Crystal  Symmetry  Case  Functional  Remark  Result  observed
W3Te4  P63/m  -  rMS-RPBEl  -  density of states within about 0.4 eV of the Fermi level 0.592 states/eV per atom  -
Fe12NiPd3  Pm-3m  on the lattice of Fe12Co3Ni  SOGGA  -  density of states within about 0.4 eV of the Fermi level 1.140 states/eV per atom; spin polarisation near the Fermi level -45.17 %; largest spin moment on one atom 2.625 μB  -
ordered TiS₁.₂₅Te₀.₇₅  Pm  -  r2SCAN+D3(BJ)  -  density of states within about 0.4 eV of the Fermi level 0.351 states/eV per atom  -
Y₂Pt₄PbGa intermetallic  P312  -  PBEsol  -  density of states within about 0.4 eV of the Fermi level 0.484 states/eV per atom; energy relative to the P-3m1 order -19.01 meV/atom  -
Fe₅Si₇ (iron silicide)  I4mm  -  AM05  -  density of states within about 0.4 eV of the Fermi level 0.833 states/eV per atom; spin polarisation near the Fermi level -15.27 %; largest spin moment on one atom 0.378 μB  -
CsMnFeO6  P-31c  -  TPSS  not the ground state  density of states within about 0.4 eV of the Fermi level 0.299 states/eV per atom; spin polarisation near the Fermi level 48.31 %; largest spin moment on one atom 2.004 μB  -
Ge6 Si1 Sn5  P3m1  under biaxial strain of -2% in the (0001) plane  LDA  -  density of states within about 0.4 eV of the Fermi level 0.085 states/eV per atom  -
U₃O₈ (uranium oxide)  P3̄1m  -  r²SCAN  doubtful  density of states within about 0.4 eV of the Fermi level 0.501 states/eV per atom; spin polarisation near the Fermi level 87.09 %  -
MgMnCu₄Zn₂ intermetallic  P4/mmm  -  optPBE-vdW  -  density of states within about 0.4 eV of the Fermi level 0.373 states/eV per atom; largest spin moment on one atom 3.450 μB  -
Fe₂AlB₂ MAB phase  -  magnetic ordering: 120° spiral  PBEsol  -  density of states within about 0.4 eV of the Fermi level 0.650 states/eV per atom; largest spin moment on one atom 0.864 μB  Fe2AlB2 (orthorhombic Fe2AlB2 type, Cmmm): ordered moment 1 μB (powder, for Fe, magnetometry)
Mn₄Bi₃ intermetallic  C2/m  -  HISS  -  density of states within about 0.4 eV of the Fermi level 0.255 states/eV per atom; spin polarisation near the Fermi level 18.07 %; largest spin moment on one atom 4.391 μB  -
Ti₃VAl₂N₂ (titanium vanadium aluminum nitride)  P3̄m1  -  HSE06  -  density of states within about 0.4 eV of the Fermi level 0.329 states/eV per atom  -
Hf4 Se8 Te2 Zr1  P3m1  at 6 gigapascals  OFR2  -  density of states within about 0.4 eV of the Fermi level 0.190 states/eV per atom  -
ZrNbSe3Te  Pm  -1.5% biaxial strain in the (001) plane  optB88-vdW  -  density of states within about 0.4 eV of the Fermi level 0.506 states/eV per atom  -
Mn5Al6  Immm  -  r2SCAN+rVV10  -  density of states within about 0.4 eV of the Fermi level 0.461 states/eV per atom; spin polarisation near the Fermi level -33.60 %; largest spin moment on one atom 3.138 μB  -
HfNbS₄ (hafnium niobium sulfide)  P3̄m1  uniaxial [11̄00] strain of +2.4%  HISS  -  density of states within about 0.4 eV of the Fermi level 0.283 states/eV per atom  -
HfTiZr₂O₂ (hafnium titanium zirconium oxide)  P1  at 6 gigapascals  WC  -  density of states within about 0.4 eV of the Fermi level 0.381 states/eV per atom  -
As3 P2 Sb1 Y6  Cm  -  BEEF-vdW  -  density of states within about 0.4 eV of the Fermi level 0.142 states/eV per atom  -
CoRhNi4Al8  P2/m  -  TM  -  density of states within about 0.4 eV of the Fermi level 0.260 states/eV per atom  -
TiMoSi6C8  R3m  at 20 GPa  PBEsol  -  density of states within about 0.4 eV of the Fermi level 0.139 states/eV per atom  -
In₉SnBi₂ intermetallic  P4/mmm  under biaxial strain of -1% in the (001) plane  r²SCAN  -  density of states within about 0.4 eV of the Fermi level 0.472 states/eV per atom  -
NbRu₃O₈ (niobium ruthenium oxide)  C2/m  -  AM05  -  density of states within about 0.4 eV of the Fermi level 0.712 states/eV per atom  -
Pt₃Ir₂Al intermetallic  Cmmm  -  LDA  -  density of states within about 0.4 eV of the Fermi level 1.009 states/eV per atom  -
RhIn₃ intermetallic  Pnma  -  PBEsol  -  density of states within about 0.4 eV of the Fermi level 0.415 states/eV per atom; energy relative to the P42/mnm structure 12.65 meV/atom  -